When HfOS (space group P213) is calculated with PBEsol, the electron effective mass is 0.87 electron masses. When As1 K1 Sn1 (space group P63mc) is calculated with PBEsol, the lowest optical phonon at the zone centre (negative if imaginary) is 33.81 cm⁻¹, the mean lattice thermal conductivity at 300 K is 2.664 W/(m K), the lattice thermal conductivity across the c axis at 300 K is 3.176 W/(m K), the lattice thermal conductivity along the c axis at 300 K is 1.640 W/(m K) and the mean lattice thermal conductivity at 300 K with a single isotope of each element is 2.699 W/(m K). We ran LDA on B2 HfRu (space group Pm-3m) and found that its density of states within about 0.2 eV of the Fermi level is 0.227 states/eV per atom and its mean Fermi velocity is 6.745 10⁵ m/s. When Cu (space group Fm-3m) (-2.4% biaxial strain in the (001) plane) is calculated with PBEsol, the phonon-limited resistivity at 300 K is 1.6 μΩ cm. Experimentally, unstrained Cu (Fm-3m) has a resistivity of 1.67 μΩ cm (pure copper). When zinc-blende AlAs (+1.5% biaxial strain in the (110) plane) is calculated with PBEsol, the bulk modulus is 66 GPa. Experimentally, unstrained AlAs (zincblende, F-43m) has a bulk modulus of 74 GPa. When D022 TiAl3 (space group I4/mmm) is calculated with r2SCAN, the resistivity times mean free path, ρλ (along c) is 15.02 10⁻¹⁶ Ω m². We ran PBE on CsCl-type RuGa and found that its bulk modulus is 202 GPa. We ran PET-MAD-S 1.6+D3(BJ) (machine-learned potential) on zinc-blende AlSb and found that its mean lattice thermal conductivity at 300 K is 42.64 W/(m K) and its mean lattice thermal conductivity at 300 K with a single isotope of each element is 43.59 W/(m K). Measurements on AlSb (F-43m) find a thermal conductivity of 56 W/(m K) (300 K).